DFT results

Co₉AgCu₂ [P-1, no. 2], 50% unlike-species pairs, P-1 ordering / DFT-r2SCAN (remark: doubtful: it includes the strain energy of another functional's geometry) / total-energy difference E − E(ordered C2/m): 1.118 meV per atom
Pt₂RuAl₄ [R3m, no. 160] / DFT-PBEsol / calculated energy band gap: 0.00 eV
EuGaPb [P6₃/mmc, no. 194] / SevenNet-0 (machine-learned potential) (remark: without LO-TO splitting) / maximum zone-center phonon frequency (no LO-TO splitting): 146 cm-1
Nb₅IrGa₂ [I4/mmm, no. 139] / DFT-PBEsol / lowest q = 0 optical phonon frequency ν_opt (minus sign if imaginary): 33.60 cm-1
SrW₂O₆ [C2/m, no. 12] / PET-MAD-S 1.6 (machine-learned potential) / lowest q = 0 optical phonon frequency ν_opt (minus sign if imaginary): 83.74 cm-1
V₃Ru₂ [C2/m, no. 12] / MACE-MPA-0 (machine-learned potential) / compression modulus: 244 GPa
Ga4BP5 [R3m], at 6 GPa / DFT-HSE06 / calculated smallest direct gap: 1.533 eV / directionally averaged hole effective mass (harmonic mean): 0.246 m₀
Cu₂AlGaSe₄ [I-4, no. 82] / HLE17 / conduction-band effective mass: 0.17 m₀
BiTe [F-43m, no. 216] / RPA@r2SCAN / formation energy per atom: 0.35 eV per atom; vs measured: BiTe (P-3m1): formation enthalpy = -34 kJ/mol (298 K, EMF of concentration cells)
HgF [I4/mmm, no. 139], 1 GPa / GW (G0W0@r2SCAN) / calculated energy band gap: 3.31 eV
CuMoFe₂Pt₄ [P4/mmm, no. 123], +1.5% biaxial strain parallel to (001) / DFT-HSE06 / calculated energy band gap: 0.00 eV
Mn₂FeSi [F-43m, no. 216] / DFT-PBEsol (remark: doubtful) / D(E) averaged from about 0.2 eV below to about 0.2 eV above EF: 0.385 states/eV per atom / ⟨vF⟩: 1.563 10⁵ m/s / spin polarisation in the vicinity of the Fermi level: 59.06 % / largest local magnetic moment (spin contribution): 2.192 μ_B / shear modulus (VRH average): 143.8 GPa / E_VRH: 363.0 GPa
Zn₄PbGeO₈ [C2/m, no. 12] / DFT-PBEsol / mean atomic volume: 11.4 Å³/atom
Ni₃PdPt₄Pb₄ [I4mm, no. 107], +3% biaxial strain in (100), no Poisson relaxation / DFT-r2SCAN / D(E) averaged from about 0.4 eV below to about 0.4 eV above EF: 0.864 states/eV per atom / strain energy per atom: 21.98 meV per atom / mean in-plane stress (negative in compression): 5.905 GPa
Cs₄ZnCdSb₂H₂ [Pm, no. 6], ε_[001] = -0.5%, uniaxial / PBEsol+D3(BJ) / calculated smallest direct gap: 1.371 eV
FeCo₄AgGa₂ [P4/mmm, no. 123] / DFT-PBEsol / D(E) averaged from about 0.2 eV below to about 0.2 eV above EF: 0.853 states/eV per atom / spin polarisation in the vicinity of the Fermi level: -42.79 % / largest local magnetic moment (spin contribution): 2.648 μ_B / magnetocrystalline anisotropy energy (positive for an easy axis): -0.030 meV per atom / volumetric magnetocrystalline anisotropy Kmc (positive for easy axis, negative for easy plane): -0.405 MJ/m³ / μ_orb of the most magnetic element: 0.052 μ_B
SrAuIn₂Ge [I4mm, no. 107] / DFT-HSE06 (remark: doubtful: it includes the strain energy of another functional's geometry) / formation energy per atom: -0.50 eV per atom
Ga5AsSb4 [I-4] / DFT-r2SCAN / mean NN distance: 2.561 Å / unit-cell parameter a: 9.545 Å / lattice constant c: 6.039 Å / average distance from the Ga site to its 4 nearest neighbors: 2.616 Å
Rb₅RhTeO₂ [P4/mmm, no. 123] / DFT-PBEsol / compression modulus: 21 GPa
Sr2TeSe2 [I4/mmm], at 3 GPa / rMS-RPBEl / calculated energy band gap: 1.10 eV
CaMn₂O₅ [Pmmn, no. 59], ε_[001] = +1%, uniaxial / DFT-HSE06 / magnetic moment per atom: 0.00 μB per atom
SrHgGeSe₄ [Ama2, no. 40], 1 GPa / DFT-r2SCAN / unit-cell parameter a: 10.82 Å / b: 10.73 Å / lattice constant c: 6.687 Å / calculated density: 5.788 g/cc / mean NN distance: 2.502 Å / smallest first-neighbour distance of strontium: 3.161 Å; vs measured: SrHgGeSe4 (Ama2): a = 10.838, b = 10.746, c = 6.638 Å (293 K, diffraction, on the paper's own axes); SrHgGeSe4 (orthorhombic, Ama2) at ambient pressure: density = 5.814 g/cm³ (153 K, calculated from the unit cell)
Ag₂CoNiAl₄ [P4mm, no. 99] / LAK / D(E) averaged from about 0.2 eV below to about 0.2 eV above EF: 0.273 states/eV per atom / spin polarisation in the vicinity of the Fermi level: 1.10 % / largest local magnetic moment (spin contribution): 0.978 μ_B
rock-salt CdS [Fm-3m] / DFT-HSE06 / mean atomic volume: 20.3 Å³/atom; vs measured: CdS (F-43m): volume = 24.81 Å³/atom (diffraction)
Co₃Al₂ [P4/mmm, no. 123], +1% biaxial strain parallel to (001) / MEAM (force field) / mean atomic volume: 11.7 Å³/atom
Nb2TaAl [P4/mmm] / DFT-r2SCAN / elastic modulus C13: 120.4 GPa / elastic modulus C33: 273.3 GPa / elastic modulus C44: 66.71 GPa / Poisson's ratio (Voigt–Reuss–Hill average): 0.325 / isotropic aggregate VP: 5.316 km s⁻¹ / transverse sound velocity vt of the polycrystalline aggregate: 2.705 km s⁻¹
Y₂Sc₂BiS₃ [Cmmm, no. 65] / BEEF-vdW / calculated energy band gap: 0.00 eV
NaNbO₃ [P4mm, no. 99] / DFT-HSE06 / calculated smallest direct gap: 4.079 eV; vs measured: NaNbO3 (Pbcm): smallest direct gap = 4.45 eV (295 K, spectroscopic ellipsometry)
BaGe₂O₃ [C2/c, no. 15], 2 GPa / DFT-HSE06 / calculated energy band gap: 2.23 eV
FeZn₇ [Fm-3m, no. 225] / DFT-PBEsol / calculated density: 8.036 g/cc / mean NN distance: 2.657 Å / unit-cell parameter a: 7.515 Å / average distance from the Fe site to its 12 nearest neighbors: 2.657 Å; vs measured: FeZn7 (δ1, P63/mmc): density = 7.25 g/cm³
BaLaMnRuO₆ [I-4, no. 82] / DFT-HSE06 (remark: doubtful) / calculated energy band gap: 1.00 eV
Ru₂MoAl₇Co [Cm, no. 8] / DFT-HSE06 / mean atomic volume: 14.1 Å³/atom